r2SCAN+U+rVV10 predicts that (VO)₂(SO₄)₂·H₂O (No. 2) has a modulus of rigidity of 28 GPa and a Young's modulus of elasticity of 71 GPa. DFT-PBEsol predicts that MgTi₄C₃N₂ (No. 166) has a B0 of 243 GPa. the study of doping limits (r2SCAN, against HSE06's band edges) predicts that GaGe2As (Pmn21) has a p-type Fermi-level pinning energy above the valence-band maximum of -0.60 eV. PET-MAD corrected by r2SCAN, by classical dynamics gives CaGeO3 (R-3c) (element: O, temperature: 1200, vacancies: 2) a log₁₀ Dtr of O (or upper bound) at 1200 K for a vacancy fraction of 2% on its sublattice (classical MD, DFT-corrected potential) of -6.23 cm²/s, a log₁₀ O-ion conductivity (or upper bound) at 1200 K with 2% O vacancies from MD with a DFT-corrected potential of -0.47 S/cm and an Arrhenius barrier E_act for O diffusion at a vacancy fraction of 2% on O sites, by MD with a DFT-corrected force field of 0.53 eV. DFT (r2SCAN) gives the (0001) face of AgTi₃S₆ (No. 162) a work function φ of 4.16 eV. DFT (r2SCAN) predicts that the (122̄) face of Co₉Ga₈Sb₂ (No. 2) has a work function φ of 4.54 eV. DFT (r2SCAN) gives the (101) surface of V5Si3 (I4/mcm) a work function φ of 4.30 eV. r2SCAN+U predicts that Mg₂MnGeO₆ (No. 148) has a B0 of 185 GPa. DFT (r2SCAN) gives Lu₃Au₃Sb₄ (No. 220) a calculated bandgap energy of 0.79 eV. DFT (r2SCAN) predicts that the (010) face of Mg₁₄Cd₇Zn₁₃PdSe₃₅ (No. 1) has a surface energy γ of 0.38 J m⁻². r2SCAN+U predicts that Ba₅Co₅O₁₃F (No. 9) has a formation energy per atom of -2.10 eV/atom. DFT (r2SCAN) gives Mg2NiRhSb2 (P-4m2) a modulus of rigidity of 44 GPa and a Young's modulus of elasticity of 115 GPa. r2SCAN+rVV10 predicts that the (102̄) face of Rb₄AsCl₃ (No. 4) has a surface energy γ of 0.22 J m⁻². DFT (r2SCAN) predicts that the (100) face of BeGeB₂N₄ (No. 82) has a surface energy γ of 3.70 J m⁻². an estimate of Ce³⁺'s light (r2SCAN+U ΔSCF and a learned potential's force constants, scaled to measurement) gives Sr₃Si₂O₇ (No. 14) an estimated Eem (Ce³⁺, 5d→4f) of 2.99 eV. hybrid DFT (HSE06) predicts that GeSbTe₃ (No. 148) has a calculated bandgap energy of 0.54 eV. DFT (r2SCAN) gives the (02-21) surface of BaZnO2 (P3121) a surface energy γ of 0.91 J m⁻². DFT (r2SCAN) predicts that NaY₁₁Zr₃TcO₂₄ (No. 1) has an average volume per atom of 14.6 Å³ per atom. r2SCAN+rVV10 gives Rh₂Bi (No. 62) a density of 13.47 g/cm3, a decomposition energy (negative if stable) of 149 meV atom⁻¹, a cohesive energy of 4.68 eV/atom and a density of states at the Fermi energy of 0.72 per eV per atom. Experimentally, As2Te3 (C2/m) has a bulk modulus of 24 GPa (powder, high-pressure X-ray diffraction). r2SCAN+rVV10 predicts that arsenic(III) telluride (No. 14) has a B0 of 20 GPa. r2SCAN+rVV10 gives Na₂CuAs (No. 63) an average volume per atom of 20.4 Å³ per atom. DFT (r2SCAN) predicts that W₄CoIr₃ (No. 25) has a density of 19.64 g/cm3, a decomposition energy (negative if stable) of 69 meV atom⁻¹, a cohesive energy of 7.40 eV/atom and a density of states at the Fermi energy of 0.61 per eV per atom. DFT (r2SCAN) predicts that Ga in dilute solid solution in HfGe (No. 62) has a solution energy of Ga relative to its pure element of -0.17 eV, a heat of solution of gallium at its solubility limit of 0.13 eV, a misfit volume of Ga of 0.0 Å3 and a change in heat of solution ΔH_sol on going from the elemental reference to saturation of 0.29 eV. r2SCAN+rVV10 gives the (011) surface of CsRb3Cd4Cl12 (Pm) a surface energy γ of 0.39 J m⁻².